Calculated properties

With PBEsol, we obtain for Sr2PI [R-3m, No. 166] a V/N of 33.4 A^3/atom. When CdO (Fm-3m) is measured, the volume is 12.94 Å³/atom (diffraction). Calculations on CdO [Fm-3m] with PBEsol yield a V/N of 13.0 A^3/atom. With PBEsol, we obtain for TiAgAl2 [I-4m2, No. 119] a V/N of 16.0 A^3/atom. With PBEsol, we obtain for Cu3Au-type Pt3In a heat of formation of -0.37 eV/atom. With optB88-vdW, we obtain for InBPSb [R3m, No. 160] a V/N of 22.9 A^3/atom. In the lab, unstrained Cu2O (Pn-3m) shows a band gap of 2.2 eV (direct). Calculations on cuprite (cuprous oxide) (biaxial ε∥ = -0.5%, (001) plane) with PBE+D3 yield a calculated smallest valence-to-conduction band gap at the same k-point of 0.507 eV. Experimentally, K2Se (Fm-3m) has a volume of 37.69 Å³/atom (diffraction). Calculations on antifluorite potassium selenide with PET-OMAD-S (machine-learned potential) yield a V/N of 36.8 A^3/atom. In experiments on BP (F-43m) at ambient pressure, the shear modulus is 136 GPa and the Young's modulus is 324 GPa. Calculations on wurtzite BP [P63mc] (at 8 GPa) with PBEsol yield a G_VRH of 172.8 GPa, a polycrystalline Young's modulus (Hill) of 402.2 GPa, a single-crystal elastic constant C11 of 458.2 GPa, a single-crystal elastic constant C12 of 86.58 GPa and a single-crystal elastic constant C13 of 46.57 GPa. With PBEsol, we obtain for In2AlAs3 [Imm2] a transverse sound velocity vt of the polycrystalline aggregate of 2.454 km s⁻¹ and a Debye characteristic temperature from elastic data of 273.9 K. With PBE, we obtain for rock-salt scandium nitride a G_VRH of 154.8 GPa, a polycrystalline Young's modulus (Hill) of 368.7 GPa, a single-crystal elastic constant C11 of 386.4 GPa, a single-crystal elastic constant C12 of 105.1 GPa, a single-crystal elastic constant C44 of 165.0 GPa and a highest zone-center phonon frequency of the computed cell of 526.3 cm⁻¹. Calculations on TiCu2Al [Fm-3m] with PBEsol yield a single-crystal elastic constant C44 of 109.4 GPa, a Poisson's ratio (Hill) of 0.311, a speed of sound (longitudinal, polycrystalline) of 6.077 km s⁻¹, a transverse sound velocity vt of the polycrystalline aggregate of 3.183 km s⁻¹ and a Debye characteristic temperature from elastic data of 448.2 K. Calculations on CaAlSiH [P3m1] with PBEsol on HSE06 bands + spin-orbit coupling (remark: doubtful: the k-mesh, or the interpolation on it, may be too coarse) yield a spherically averaged electron mobility μn (300 K) of 161.6 cm²/Vs, a basal-plane electron mobility at room temperature of 219.8 cm²/Vs and a 300 K electron mobility along the crystallographic c-axis of 45.12 cm²/Vs. Calculations on boron suboxide [R-3m, No. 166] ((0001) in-plane biaxial strain of -3%, no out-of-plane cell relaxation) with PBEsol (remark: doubtful) yield a directional harmonic mean hole mass ⟨1/mh*⟩⁻¹ of 0.554 mₑ. In the lab, RbCl (Fm-3m) shows a shear modulus of 7.4 GPa (polycrystal, 298 K), a Young's modulus of 21 GPa (cubic, polycrystal, 293 K), a C11 of 36.53 GPa (300 K), a C12 of 6.2 GPa (cubic, 298 K), a C44 of 4.68 GPa and a Poisson's ratio of 0.297 (rock salt, 295 K, Hill average from single-crystal stiffnesses, ultrasonic pulse). With PBE, we obtain for rock-salt rubidium chloride a G_VRH of 7.67 GPa, a polycrystalline Young's modulus (Hill) of 19.51 GPa, a single-crystal elastic constant C11 of 31.80 GPa, a single-crystal elastic constant C12 of 5.44 GPa, a single-crystal elastic constant C44 of 5.26 GPa and a Poisson's ratio (Hill) of 0.271. Calculations on BaPbW2O8 [I-4, No. 82] with rSCAN yield a directional harmonic mean hole mass ⟨1/mh*⟩⁻¹ of 2.821 mₑ and a ΔH_mix relative to PbWO4 (I41/a) and BaWO4 (I41/a) of 8.587 meV per atom. Calculations on SrZn2Sb2 [P-3m1, No. 164] (at the lattice parameters of CaZn2Sb2) with PBEsol (remark: doubtful) yield an electronic density of states near the Fermi level (within about 0.2 eV) of 0.053 states/eV per atom.